{"compound": "SnNi2CaAs", "space_group": "I4mm", "method": "r²SCAN", "formation energy [eV per atom]": -0.55}
{"compound": "orthorhombic BaSi2", "space_group": "Pnma", "method": "r²SCAN", "formation energy [eV per atom]": -0.46, "lab value": "formation enthalpy -140 kJ/mol (powder, Knudsen effusion vapour pressures)"}